* HgCdSeTe (space group R3m): LAK (remark: doubtful: it includes the strain energy of another functional's geometry) E_form -0.38 eV/atom
* monoclinic Ti₆CN₅ (space group C2/m), +0.75% biaxial strain in the (100) plane: GFN1-xTB (tight binding) average volume per atom 9.4 Å³ per atom
* L12 Pt₃Mn (space group Pm3̄m), at 12 GPa: GGA-PBEsol average volume per atom 13.9 Å³ per atom; vs experiment: Pt3Mn (Pm-3m) at ambient pressure: volume = 14.80 Å³/atom (diffraction)
* zinc-blende ZnSe, +1.2% biaxial strain in the (001) plane: rev-vdW-DF2 direction-averaged hole mass mh (harmonic mean) 0.214 m₀; vs experiment: unstrained ZnSe (zincblende, F-43m): hole mass = 0.6 m_e (300 K)
* monoclinic Ni₂Co₃Si₁₀ (space group C2/m), -3% uniaxial strain along [100]: GGA-PBEsol average volume per atom 12.4 Å³ per atom
* trigonal Ge₂SbInSe₅ (space group P3m1): rVV10 (remark: doubtful) average electron effective mass 0.35 m₀
* rhombohedral AgCsF₂ (space group R3̄m): PBEsol+U (remark: doubtful) direction-averaged hole mass mh (harmonic mean) 2.181 m₀
* orthorhombic TiAl₂SrO₆ (space group Imm2): GGA-PBE cell length a 5.435 angstrom, length of lattice vector b 7.486 angstrom, unit-cell edge length c 5.149 angstrom, volumetric mass density 4.525 g/cm3, average distance from each atom to its closest neighbor 1.929 angstrom, minimum first-shell coordination distance d_min of Sr 2.277 angstrom
* hexagonal FeI₃O₉ (space group P6₃), +2.4% uniaxial strain along [0001]: GGA-PBE (remark: not the ground state; doubtful) largest local spin magnetic moment μ_spin 3.973 μB, strain-induced change in total energy 0.344 meV per atom; vs experiment: unstrained FeI3O9 (P63): ordered moment = 4.08 μB (for Fe, 1.6 K, neutron powder diffraction)
* cubic Ni₃Sc (space group Pm3̄m), on the lattice of ScPt3: GGA-PBEsol Debye temperature ΘD from the average sound velocity 328.2 K
* BaCaMoWO8 (space group I-4): GGA-PBEsol E_form -2.61 eV/atom
* orthorhombic PbSnSi₂O₈ (space group Pmmm): LDA E_form -2.22 eV/atom
* hexagonal La₂O₃ (space group P3̄m1): GGA-PBEsol lowest zone-center optical phonon frequency (negative if imaginary) 104.0 cm^-1, average high-frequency dielectric constant 4.868, isotropically averaged refractive index n(λ → ∞) 2.206, birefringence (ne − no) -0.020; vs experiment: electronic permittivity = 4 (from refractive index squared), refractive index = 2.03 (at 589 nm)
* tetragonal SnAl₂SrO₆ (space group I4̄2m): GGA-PBEsol average volume per atom 10.3 Å³ per atom
* MoCrC2 (space group P63/mmc), +1% biaxial strain in the (0001) plane, other dimensions held: GGA-PBEsol average distance from each atom to its closest neighbor 2.088 angstrom, minimum first-shell coordination distance d_min of C 2.052 angstrom, longest center-to-vertex distance in the C coordination polyhedron 2.196 angstrom
* tetragonal SnTi₃S₈ (space group P4̄m2), at 20 GPa: GGA-PBE relative volume change -16.21 %